Calculated properties

Formula & Space group & Theory & Result & observed \\
\hline
Sn₂HfSe₄ & Pbam, #55 & HSE06 & calculated electronic band gap 1.29 eV & - \\
magnesium molybdate (MgMoO₄) & P1̄, #2 & r²SCAN, of the electrons alone, at long wavelengths & n_max − n_min 0.052; refr. index 1.597 & MgMoO4 (C2/m): refractive index 1.83 (powder, at 589 nm, middle principal value, grain immersion in white light) \\